Calculated properties

formula  symmetry  theory  remark  result  expt.
orthorhombic LaScO2S  No. 38  r2SCAN meta-GGA  -  ρ 4.77 g/cm^3  -
trigonal Li2TiBr6  No. 162  r2SCAN+rVV10  -  magnetic moment 0.00 μB per atom  -
rhombohedral InCrS3  No. 161  HSE06 hybrid DFT  -  theoretical bandgap 1.63 eV  -
orthorhombic Lu2Ni3B6  No. 65  DFT (PBEsol)  -  average linear CTE at room temperature from full quasi-harmonic PBEsol calculations 7.9 ppm/K; fraction of the positive thermal expansion canceled by negative-Grüneisen modes at room temperature (PBEsol) 0.0 %  -
trigonal Mg2Ga2Se5  No. 164  r2SCAN+rVV10  -  magnetic moment 0.00 μB per atom  -
rhombohedral Rh2Te3  No. 148  PET-OMAD, Reuss's bound at 300 K (on a structure that the potential relaxed and DFT didn't)  -  Reuss bulk modulus at room temperature from a machine-learning interatomic potential 54 GPa  -
monoclinic Zn2(BO3)(OH)  No. 4  HSE06 hybrid DFT  -  theoretical minimum vertical gap between the valence and conduction bands 5.22 eV  band gap = 5.33 eV (powder, 295 K, diffuse reflectance)
Pb3O2(SO4)  P21/m  HSE06 hybrid DFT  -  theoretical bandgap 3.88 eV  -
orthorhombic RhZn2  No. 63  DFT (PBEsol)  -  average volume per atom 13.3 Å^3/atom  -
orthorhombic CsGaO2  No. 46  r2SCAN meta-GGA  without LO-TO splitting  ω_max(Γ) 830 1/cm  -
trigonal K3NaSr4Bi4  No. 164  r2SCAN meta-GGA  -  magnetic moment 0.00 μB per atom  -
hexagonal PbTe  No. 194  r2SCAN+rVV10  -  ρ 7.98 g/cm^3; decomposition energy (negative if stable) 44 meV per atom; cohesive energy 3.23 eV atom⁻¹  PbTe (Fm-3m): density = 8.16 g/cm³ (given as specific gravity), cohesive energy = 465 kJ/mol (heats of formation)
YbO  Fm-3m  PBEsol, harmonic  -  lowest Γ-point optical phonon frequency (PBEsol, negative if imaginary) 300 1/cm; highest zone-centre vibrational frequency in PBEsol neglecting LO–TO splitting 300 1/cm; lowest cell-doubling zone-boundary phonon frequency from PBEsol (imaginary frequencies given as negative) 98 1/cm; most negative phonon frequency (PBEsol, 0 if no imaginary modes) 0 1/cm; maximum phonon frequency (PBEsol) 412 1/cm; PBEsol mean phonon frequency ⟨ω⟩ 237 1/cm  -
hexagonal PdBe4Zn  No. 186  r2SCAN meta-GGA  -  average volume per atom 9.7 Å^3/atom  -
triclinic GaTe4(NH2)  No. 1  HSE06+D3  -  average volume per atom 22.1 Å^3/atom  -
rhombohedral LaY  No. 166  DFT (PBEsol)  -  logarithmic average phonon frequency ω_log 9.0 meV; intrinsic London penetration depth 63 nm; coherence length ξ of the defect-free superconductor 110 nm; superconducting gap anisotropy on the Fermi surface 43 %; product λ⟨ω²⟩ of EPC constant and mean square phonon frequency 72 meV²  -
orthorhombic Ba4NiPtAu2  No. 25  r2SCAN meta-GGA  -  ΔE_f -0.57 eV atom⁻¹  -
tetragonal Cs3Hg2F7  No. 139  r2SCAN+rVV10  -  ρ 6.29 g/cm^3; decomposition energy (negative if stable) -1 meV per atom; cohesive energy 3.21 eV atom⁻¹  -
orthorhombic Cs2Te3  No. 36  HSE06 hybrid DFT  -  theoretical minimum vertical gap between the valence and conduction bands 1.26 eV  -
rhombohedral K2TiWO6  No. 160  r2SCAN meta-GGA  -  theoretical bandgap 2.48 eV  -
hexagonal BaGe3  No. 194  r2SCAN+rVV10  -  magnetic moment 0.00 μB per atom  -
BiPSeS3  P-1  DD-r2SCANH with spin-orbit coupling  -  DD-r²SCANH direct–fundamental gap difference E_g,dir − E_g 0.05 eV  -
rhombohedral KLaHf2O6  No. 146  r2SCAN meta-GGA  -  magnetic moment 0.00 μB per atom  -
KBaP  F-43m  r2SCAN meta-GGA  -  ΔE_f -0.88 eV atom⁻¹  -